DFT results

compound  symmetry  system  functional  remark  result  experiment
Ni3Rh3Al2  Pmmm  on the lattice of Pt3Rh3Al2  optB88-vdW  -  magnetic moment 0.11 Bohr magnetons per atom  -
In$_3$B$_2$As$_4$Sb  Cm  -  r2SCAN  -  average volume per atom 22.8 Å3/atom  -
MnIrNiAl  Pmmm  -  PET-OMat-S (machine-learned potential)  doubtful: it relaxed to a cell whose proportions differ from the given one's by over 8%  E$_{form}$ -0.49 eV/atom  -
CoMoIrRh  Pmmm  -  OFR2  -  electronic density of states near the Fermi level (within about 0.2 eV) 1.002 states/eV per atom; Fermi-surface average of v$_F$ 3.144 10⁵ m/s  -
α-Si$_3$N$_4$  -  -  r2SCAN  -  average volume per atom 10.4 Å3/atom  volume 10.49 Å³/atom (diffraction)
Fe4CoNi15  P4/mmm  -  vdW-DF2  -  magnetic moment 1.08 Bohr magnetons per atom  -
urea (CH$_4$N$_2$O)  -  at 2 GPa  HSE06+D3  -  volumetric change -8.333 %  -
MgHg$_2$ZnTe$_4$  Pmm2  -2% uniaxial strain along [001]  HSE06  -  maximum first-shell bond length around tellurium 2.838 angstrom; mean strain normal to the load axis 0.775 %  -
Ge$_4$STe$_3$  R3m  +1% biaxial strain in the (0001) plane  r2SCAN  -  average volume per atom 26.7 Å3/atom  -
Fe$_4$Pt$_3$Ni  Pmmm  -  PET-OMat-S (machine-learned potential)  -  bulk elastic modulus 168 GPa  -
Nb$_3$TiGe$_2$Sn$_2$  P3m1  -  PET-OMAD-S (machine-learned potential)  -  E$_{form}$ -0.25 eV/atom  -
ZrFeNi$_6$  P4/mmm  -  r2SCAN  -  average volume per atom 11.9 Å3/atom  -
C2H2N2S  Pnma  -  HSE06+D3(BJ)  -  lowest zone-center optical phonon frequency (negative if imaginary) 28.00 cm⁻¹  -
Mg$_4$ZnS$_5$  R3m  +1.5% uniaxial strain along [11-20]  SevenNet-l3i5 (machine-learned potential)  -  strain energy E$_s$ 0.924 meV per atom; applied uniaxial stress (σ > 0 for tension) 0.871 GPa  -
CrOBrCl$_3$  P1  on the lattice of MoOBrCl3  r2SCAN+rVV10  -  average nearest-neighbor distance 2.043 angstrom; average distance from the Cr site to its first coordination shell 1.580 angstrom  -
B2 IrAl  Pm-3m  -0.75% biaxial strain in the (111) plane  PBEsol  -  calculated energy band gap 0.00 eV  -
LaCoSn$_4$  Cmcm  -  LDA  -  electronic density of states near the Fermi level (within about 0.4 eV) 0.626 states/eV per atom  -
FeNi7B4  Cmm2  -  AM05  -  electronic density of states near the Fermi level (within about 0.4 eV) 0.707 states/eV per atom; spin polarisation of the electronic states near the Fermi level -11.01 %; maximum spin magnetic moment on a single atom 1.617 Bohr magnetons  -
MoSn$_2$S$_4$Se$_2$  P$\bar{3}$m1  -  PET-MAD-S 1.6 (machine-learned potential)  doubtful: it includes the strain energy of another functional's geometry  E$_{form}$ -0.44 eV/atom  -
Ba$_2$SrWO$_6$  C2/m  +2.25% biaxial strain in the (010) plane  PET-OMAD-S (machine-learned potential)  -  average volume per atom 16.0 Å3/atom  -
SbNO  I212121  -  LDA  -  harmonic average of the effective mass of holes over crystal directions 2.046 mₑ  -
H$_3$PO$_4$  Cm  at 1 GPa  LDA  -  calculated minimum direct energy gap 6.121 eV  -
PdSiSe  Pca2$_1$  -  PET-MAD-S 1.6 (machine-learned potential)  -  bulk elastic modulus 110 GPa  -
C4F6  R-3m  +3% biaxial strain in the (0001) plane  PBEsol+D3(BJ)  -  strain energy E$_s$ 3.163 meV per atom; average of the two in-plane principal stresses (tension taken as positive) 1.277 GPa  -
TaNb$_2$W$_3$Al$_2$  C2  -  revTPSS  doubtful: it includes the strain energy of another functional's geometry  E$_{form}$ -0.11 eV/atom  -
TiVN$_2$  R$\bar{3}$m  -  PBEsol+DMFT  -  maximum long-time d-shell magnetic moment in the paramagnetic phase 0.706 Bohr magnetons; largest instantaneous d-shell magnetic moment 1.916 Bohr magnetons; quasiparticle mass enhancement 1.757  -
TaPd  P4/nmm  -  r2SCAN  -  E$_{form}$ -0.37 eV/atom  -
BiOI  -  sheet  r2SCAN  -  E$_{vac}$ − E$_{VBM}$ 6.60 eV  -
Lu$_4$NO$_3$  Pm$\bar{3}$m  -  HSE06  -  electronic density of states near the Fermi level (within about 0.2 eV) 0.228 states/eV per atom; Hill shear modulus 105.2 GPa; aggregate Young's modulus Y (VRH) 260.7 GPa; single-crystal elastic constant C11 362.0 GPa; single-crystal elastic constant C12 68.35 GPa; single-crystal elastic constant C44 84.00 GPa  -
NbV$_2$Se$_4$Te$_2$  P3m1  spins alternating (11-20) planes  MS-B86bl  doubtful: it includes the strain energy of another functional's geometry  energy relative to the ferromagnetically initialized configuration 118.6 meV per V atom  -
Ga$_3$AlPAs$_3$  P3m1  +1% biaxial strain in the (10-10) plane  HSE06  -  calculated minimum direct energy gap 1.669 eV  -
AuInTeSe  P4mm  -  r2SCAN  -  electronic density of states near the Fermi level (within about 0.2 eV) 0.391 states/eV per atom  -